DFT results

monoclinic CsRbCrO4 (No. 12) by r²SCAN => volume 20.0 Å³/atom
KLi2H3S3 (Cm) by r²SCAN => volume 18.6 Å³/atom
hexagonal W3Si6C6N14 (No. 189) by r2SCAN+rVV10 => volume 9.8 Å³/atom
V6O13 (Cm) by r²SCAN => volume 11.6 Å³/atom; vs experiment: V6O13 (Pc): volume 11.52 Å³/atom (95 K, diffraction)
tetragonal Fe4GaN5 (No. 82) by r²SCAN => volume 11.2 Å³/atom
rhombohedral K2Ti(BO3)2 (No. 166) by r²SCAN => volume 11.8 Å³/atom
orthorhombic GdBO3 (No. 57) by GGA-PBE => volume 10.1 Å³/atom; vs experiment: GdBO3 (P63/mmc): volume 12.60 Å³/atom (diffraction)
triclinic AgCo2F6 (No. 1) by r2SCAN+U => volume 13.0 Å³/atom
trigonal CsLuHf2O6 (No. 164) by HSEsol => volume 13.4 Å³/atom
orthorhombic K2AsO2(N3) (No. 40) by r2SCAN+rVV10 => volume 16.9 Å³/atom
cubic NiInCl3 (No. 221) by HSE06+D3 => volume 22.1 Å³/atom
tetragonal ordered AgGa0.5Al0.5Te2 (No. 82) by r²SCAN => volume 30.7 Å³/atom
tetragonal KSbF6 (No. 132) by r2SCAN+rVV10 => volume 16.0 Å³/atom
triclinic K2AgCoF6 (No. 2) by r2SCAN+U => volume 15.1 Å³/atom
cubic NaBeAs (No. 216) by HSEsol => volume 15.9 Å³/atom; vs experiment: NaBeAs (P63/mmc): volume 18.85 Å³/atom (diffraction)
cubic K2MgCoF6 (No. 225) by r2SCAN+U => volume 13.0 Å³/atom